First-principles data

Stillinger-Weber (force field) gives ordered CdSe0.4Te0.6 (Cm, #8) a V/N of 31.3 A^3/atom.

r2SCAN predicts that ZrTiVN3 (P3m1, #156) has a V/N of 10.1 A^3/atom.

PBEsol gives MoFeAl (I4mm, #107) a unit-cell edge length a of 2.839 angstrom, a c-axis lattice parameter of 9.620 angstrom, a density ρ of 7.660 g/cm³ and an average nearest-neighbor distance of 2.490 angstrom.

PET-MAD-S 1.6 (machine-learned potential) predicts that Al3SbAs2 (I-4m2, #119) has a formation energy from the elements of -0.47 eV atom⁻¹.

PBE predicts that NaCuO (I4/mmm, #139) ((001) biaxial strain, ε = -3.6%) has a V/N of 14.9 A^3/atom. As measured, unstrained NaCuO (I4/mmm) has a volume of 15.27 Å³/atom (diffraction).

r2SCAN gives BaPbSn2O6 (P4/mmm) (+1.6% uniaxial strain along [110], other dimensions held) a calculated smallest valence-to-conduction band gap at the same k-point of 2.372 eV.

r2SCAN gives V7WCN5 (Amm2, #38) a d_max from C to its first coordination shell of 2.063 angstrom.

PET-OMat-S+D3(BJ) (machine-learned potential) predicts that Ga2AlN3 (P3m1, #156) (P3m1 ordering, 17% unlike pairs) has a formation energy from the elements of -0.92 eV atom⁻¹.

PET-MAD-S 1.6 (machine-learned potential) predicts that a freestanding sheet of GeSSe (remark: without LO-TO splitting) has an ω_max(Γ) of 371 cm^-1.

PBEsol predicts that Zr2Mo2C3Si (P6_3mc, #186) (uniaxially strained by -1% along [0001]) has an average DOS within approximately ±0.4 eV of the Fermi level of 0.364 states/eV per atom, a strain energy of 1.135 meV atom⁻¹ and a uniaxial stress (+ tensile, − compressive) of -2.843 GPa.

PBE+D3(BJ) gives Al3PAs2 (I-4m2, #119) (uniaxially strained by +0.75% along [100]) a V/N of 22.1 A^3/atom.

PBE gives a freestanding sheet of BiSbSeTe2 (biaxial in-plane strain ε = +2%) a lowest Γ-point phonon frequency excluding acoustic modes (imaginary reported as negative) of 37.12 cm^-1.